Computed values

Within WC, Lu$_{3}$AgO$_{6}$ (#2) is found to have a conduction-band effective mass of 1.20 m₀.

Within r2SCAN, Pt$_{2}$Si (diplatinum silicide) (#139) is found to have a lowest optical phonon frequency at Γ (imaginary shown as negative) of 136.9 cm⁻¹, a phonon-limited basal-plane resistivity at 300 K of 4.691 uOhm cm, an e-ph resistivity at 300 K (I ∥ c) of 3.426 uOhm cm, an EPC constant λ of 0.265 and an electronic mean free path ℓ at 300 K of 35.82 nm. Experimentally, Pt2Si (I4/mmm) has a resistivity of 35.2 μΩ cm (film, 295 K, four-point probe).

Cu$_{2}$TeBr$_{6}$ (#148) (uniaxially strained by -1.2% along [1$\bar{1}$00]) was studied in HSE06+D3, where its calculated electronic band gap equals 2.49 eV.

K2MgGeTe4 (I-42m) was studied in B3PW91, where its calculated smallest valence-to-conduction band gap at the same k-point equals 1.949 eV.